Computed values

PBEsol run on Cr8Al3B [P422] finished: bulk modulus B = 195 GPa
vdW-DF-cx run on CsZnAs [P63/mmc] finished: min. optical phonon freq. at Γ (imag. as negative) = 40.41 cm⁻¹
vdW-DF3-opt2 run on AuNi [Pm3̄m, No. 221] finished: V/N = 13.8 Å3/atom
PBEsol run on B2 cobalt aluminide [Pm3̄m, No. 221], biaxially strained by +3% in the (111) plane finished: density of states within about 0.2 eV of the Fermi energy = 0.544 states/eV per atom, mean Fermi velocity ⟨v_F⟩ = 2.878 10⁵ m/s, E(ε) − E(0) = 26.58 meV per atom, mean biaxial stress (tension positive) = 11.90 GPa
PBEsol+DMFT run on HfNbP₂ [R3m, No. 160] finished: highest long-lived on-site d-electron moment in the paramagnetic (PM) phase = 0.091 μ_B, maximum short-time (τ = 0) d-shell moment = 1.728 μ_B, quasiparticle mass enhancement factor m*/m_b = 1.047
PBEsol run on TiSiO4 [C2221] (remark: without LO-TO splitting) finished: ω_max(Γ) = 1137 cm⁻¹
r²SCAN run on AlSbO₄ (aluminum antimonate) [P3₁21, No. 152] finished: formation enthalpy = -2.06 eV/atom
PBEsol run on LaNiGa3 [I4mm] finished: ρ(300 K) = 23.1 μΩ·cm
SevenNet-l3i5 (machine-learned potential) run on KZrPO5 [C2/c] finished: V/N = 14.3 Å3/atom
r²SCAN run on ZrPd₂In [Fm3̄m, No. 225] finished: density of states within about 0.2 eV of the Fermi energy = 0.652 states/eV per atom, mean Fermi velocity ⟨v_F⟩ = 4.172 10⁵ m/s
r2SCAN+D3(BJ) run on Mg₃AlGaSe₆ [R3m, No. 160], uniaxial strain ∥ [11̄00]: +3% (remark: without LO-TO splitting) finished: ω_max(Γ) = 366 cm⁻¹
r²SCAN run on Rh (rhodium) [P6₃/mmc, No. 194] finished: phonon-induced electrical resistivity parallel to the basal plane at 300 K = 8.252 μΩ·cm, phonon-limited resistivity along the c axis at 300 K = 7.449 μΩ·cm, electron-phonon mass enhancement parameter λ = 0.453, 300 K electron mean free path = 5.682 nm; vs experimental value: Rh (Fm-3m): resistivity 4.51 μΩ cm (293 K, cold worked), electron–phonon coupling constant 0.27 (empirical, from tunnelling, Tc and specific heat)
LDA run on RbCO₃ [R3̄c, No. 167], biaxially strained by -3.6% in the (112̄0) plane (remark: doubtful: the result may have an error that comes from the set-up or the analysis; without LO-TO splitting) finished: ω_max(Γ) = 1468 cm⁻¹
RPA@r2SCAN run on VRuAs [F4̄3m, No. 216] finished: formation enthalpy = -0.39 eV/atom
PBEsol run on CdSiO₃ (cadmium metasilicate) [Ibam, No. 72], keeping the ZnSiO₃ lattice finished: computed E_g (direct) = 2.414 eV; vs experimental value: unstrained CdSiO3 (P21/c): band gap 5.1 eV (powder, 10 K, synchrotron UV-VUV luminescence excitation edge)
PBEsol+SOC run on KMnSe₂ [I4̄m2, No. 119], keeping the KMnTe₂ lattice finished: magnetic moment = 1.00 μB per atom